Simulation summary

crystal, space group, functional, result, measured
orthorhombic barium chromate(VI), Pnma, PBE+U, lattice parameter a 9.129 Å; b lattice parameter 5.683 Å; cell length c 7.419 Å, "a = 9.117, b = 5.526, c = 7.335 Å (powder X-ray diffraction at ambient conditions, on the paper's own axes)"
OsO4, C2/c, HSEsol, calculated band gap 5.06 eV, -